Computed values

At the r²SCAN level, lead manganese oxide (Pb3Mn2O6) (R-3c, no. 167) shows a highest spin moment of any atom of 4.420 Bohr magnetons.

At the PBE level, delta-tungsten mononitride (P-6m2, no. 187) shows a DOS within ~0.2 eV of EF of 0.517 states/eV per atom and a ⟨vF⟩ of 7.007 10⁵ m/s.

At the PBEsol level, Sc3AlO6 (R3) shows a me* of 2.41 m_e.

At the r²SCAN level, Cd2HgSTe2 (Imm2, no. 44) (-0.8% uniaxial strain along [001]) shows an energy relative to the unstrained structure of 0.171 meV/atom and a uniaxial stress (tension positive) of -0.166 GPa.

At the CHGNet 0.3.0 (machine-learned potential) level, ordered Ga0.5Al0.5N (Cm, no. 8) (+2% biaxial strain in the (010) plane) shows an average volume per atom of 11 Å3/atom.

At the MACE-MPA-0 (machine-learned potential) level, barium bismuth tantalum oxide (Ba2BiTaO6) (P4/mmm, no. 123) shows an average volume per atom of 16 Å3/atom.

At the LDA level, ordered In0.5Ga0.5S (P-6m2, no. 187) (on the lattice of InGaSe2) shows a calculated minimum direct energy gap of 0.478 eV.

At the PBEsol level, Zr2SiN3 (P-3m1, no. 164) shows a density of 6.707 g/cm3, an average nearest-neighbor distance of 2.091 angstrom, a lattice parameter a of 2.992 angstrom, a cell length c of 8.064 angstrom and an average Si-site bond length (6 nearest neighbors) of 1.994 angstrom.

According to PBE, Y2Al2GeSi (C2/m, no. 12) (+3% biaxial strain in the (100) plane, other dimensions held) has a DOS within ~0.4 eV of EF of 0.322 states/eV per atom, an energy relative to the unstrained structure of 22.11 meV/atom and an average in-plane stress (tensile positive) of 5.432 GPa.

According to SCAN, nickel cobalt boride (NiCo2B) (Pnma, no. 62) has a calculated VBM–CBM gap of 0.0 eV.

At the r²SCAN level, ordered Ta0.5Nb0.5C (P-3m1, no. 164) shows a formation energy of -0.4 eV per atom.

At the PBE level, barium zirconium tantalum oxide (Ba2ZrTaO6) (P4/mmm, no. 123) shows an average volume per atom of 15 Å3/atom.

According to PW91, high quartz (silicon dioxide) (-1.2% biaxial strain in the (0001) plane) has a calculated VBM–CBM gap of 5.6 eV. In experiments on unstrained SiO2 (amorphous, fused silica), the band gap is 9.0 eV (298 K).

According to PBE, Ga2AlPAs2 (I-4m2, no. 119) has a hole eff. mass (directional harmonic avg.) of 0.157 m_e, a Hill-averaged shear modulus GH of 43.38 GPa, a VRH Young's modulus of 107.2 GPa, a C11 of 133.0 GPa and a C12 of 22.42 GPa.

According to PBE+D3(BJ), zinc-blende GaP (F-43m) has a Poisson's ratio (Voigt–Reuss–Hill average) of 0.237, a Vickers hardness (empirical model) of 7.990 GPa, a polycrystalline longitudinal sound velocity of 6.091 km s⁻¹, a transverse sound velocity vt of the polycrystalline aggregate of 3.574 km s⁻¹ and a θD from the mean sound velocity of 433.2 K. Measurements on it find a Poisson's ratio of 0.244 (isotropic average of measured elastic constants), a Knoop hardness of 950 kgf/mm² (25 g load, orientation-dependent), a longitudinal speed of sound of 6.32 km/s (298 K), a transverse speed of sound of 3.75 km/s and a Debye temperature of 446 K (300 K).

According to LAK, ZrScInC (P-6m2) has a DOS within ~0.2 eV of EF of 0.524 states/eV per atom.

At the WC level, Heusler Ru2FeSn shows a DOS within ~0.2 eV of EF of 0.613 states/eV per atom, a ⟨vF⟩ of 3.544 10⁵ m/s, a spin polarization near EF of 62.50 % and a highest spin moment of any atom of 3.169 Bohr magnetons. In experiments on it, the ordered moment is 3.16 μB (for Fe, at 15 K, by neutron diffraction, on a powder).

At the GFN1-xTB (tight binding) level, GeSi5 (I-4m2, no. 119) (-2.25% biaxial strain in the (001) plane, other dimensions held) shows an energy relative to the unstrained structure of 14.30 meV/atom and an average in-plane stress (tensile positive) of -4.834 GPa.

According to PBEsol, CoTi (Pm-3m) (on the lattice of CoAl) (remark: doubtful) has a net spin moment of 0.0 Bohr magnetons per atom.

At the PET-OMat-S (machine-learned potential) level, Zr2NiAuIn (Cmmm) (remark: without LO-TO splitting) shows a highest optical phonon frequency at Γ of 242 cm-1.

At the PBE level, Hg2SSe (R-3m) shows a formation energy of 0.0 eV per atom.

According to r2SCAN+rVV10, ordered Ge0.25Si0.75C (Pmm2, no. 25) (at 4 GPa) has an average volume per atom of 11 Å3/atom.

At the PBE level, ordered LiGa0.5Al1.5 (Pmmm, no. 47) shows an average volume per atom of 18 Å3/atom.

At the PBEsol level, GaAl2Sb3 (Imm2) (+1.5% uniaxial strain along [010]) shows a hole eff. mass (directional harmonic avg.) of 0.124 m_e, an energy relative to the unstrained structure of 1.523 meV/atom and a uniaxial stress (tension positive) of 1.133 GPa.

According to PBE, MoPdGe (P-62m) has a DOS within ~0.2 eV of EF of 0.876 states/eV per atom.

At the MACE-MPA-0 (machine-learned potential) level, magnesium indium tin oxide (MgIn2SnO6) (P-6m2, no. 187) shows a lowest zone-center optical phonon frequency (negative if imaginary) of -26.91 cm-1.

At the PBE level, yttrium indium gallium oxide (Y2InGaO6) (P-6m2, no. 187) (at 6 GPa) shows a calculated minimum direct energy gap of 2.923 eV.

At the PBE level, GaIn3PAs3 (Amm2, no. 38) shows a density of 5.089 g/cm3, an average nearest-neighbor distance of 2.543 angstrom, a lattice parameter a of 4.254 angstrom, a lattice parameter b of 8.519 angstrom, a cell length c of 12.06 angstrom and an average Ga-site bond length (4 nearest neighbors) of 2.527 angstrom.

At the PBE level, a two-dimensional structure of ordered W0.5Mo0.5Te2 shows a lowest zone-center optical phonon frequency (negative if imaginary) of 72.20 cm-1.

According to PBEsol, molybdenum (Im-3m, no. 229) has a DOS within ~0.2 eV of EF of 0.613 states/eV per atom, a ⟨vF⟩ of 8.070 10⁵ m/s, a Hill-averaged shear modulus GH of 126.8 GPa, a VRH Young's modulus of 331.0 GPa, a C11 of 500.6 GPa and a C12 of 175.1 GPa. Experimentally, Mo (Im-3m) has a shear modulus of 125.6 GPa (bcc, polycrystal, 298 K), a Young's modulus of 329 GPa (wire), a C11 of 440.8 GPa (single crystal, 298 K, adiabatic) and a C12 of 161.6 GPa (298 K, ultrasonic pulse superposition).

According to PBEsol, Mg10ZnPb intermetallic (P-62m, no. 189) (+1.5% biaxial strain in the (0001) plane, other dimensions held) has a DOS within ~0.4 eV of EF of 0.390 states/eV per atom, an energy relative to the unstrained structure of 2.532 meV/atom and an average in-plane stress (tensile positive) of 1.250 GPa.

According to PBE0, lead hafnium titanium oxide (Pb2HfTiO6) (P4mm, no. 99) has a calculated minimum direct energy gap of 3.947 eV.